Computed values

bcc Fe (Im-3m) by DFT-PBE -> atomic volume 11.5 Å³/atom [expt.: volume = 11.78 Å³/atom (diffraction)]
Pd2Ni2SnSi3 (Pm) by DFT-PBE -> atomic volume 15.0 Å³/atom
Ag5CuSn2 (Pm), +3% biaxial strain in the (001) plane by DFT-PBE -> atomic volume 19.1 Å³/atom
GeYSbS4 (I-4m2), at 1 GPa by DFT (LDA) -> atomic volume 21.7 Å³/atom
B2 MgLa (Pm-3m) by DFT-r2SCAN -> atomic volume 31.4 Å³/atom [expt.: volume = 31.05 Å³/atom (diffraction)]
WMoSi4 (P2), +3% uniaxial strain along [100] by DFT-PBEsol -> atomic volume 13.5 Å³/atom
Mn (Fm-3m) by PET-OMat-S (machine-learned potential) -> atomic volume 11.2 Å³/atom [expt.: Mn (I-43m): volume = 12.20 Å³/atom (diffraction)]
In3GaP4 (R3m) by PET-OMat-S (machine-learned potential) -> atomic volume 25.0 Å³/atom